Computed values

Compound & Space group & Case & measured & Theory & Remark & Mean atomic volume [Å3/atom] \\
\hline
PbCd2F6 & I4/mmm & +3% biaxial strain in the (001) plane & - & PET-MAD-S 1.6 (machine-learned potential) & - & 14.8 \\
HfTa5C6 & P-3m1, trigonal & - & - & GGA-PBEsol & - & 11.1 \\
SnMo3Se2Te6 & Cm, monoclinic & - & - & rev-vdW-DF2 & - & 25.9 \\
Sn7Si5 & P3m1, trigonal & at 0.5 GPa & - & GGA-PBE & - & 29.4 \\
Mg2ZrO4 & Imma, orthorhombic & uniaxially strained by +2% along [010] & - & GGA-PBEsol & - & 11.9 \\
macedonite (lead titanium oxide) & - & - & volume = 12.62 Å³/atom (298 K, diffraction) & PET-OMat-S (machine-learned potential) & doubtful: it relaxed to a cell whose proportions differ from the given one's by over 8% & 14.0 \\
Ag3Au3Sb2 & R3m & at 8 GPa & - & GGA-PBEsol & - & 17.9 \\
YScIn2N4 & Pm & +1.5% biaxial strain in the (001) plane & - & GGA-PBEsol & - & 12.9 \\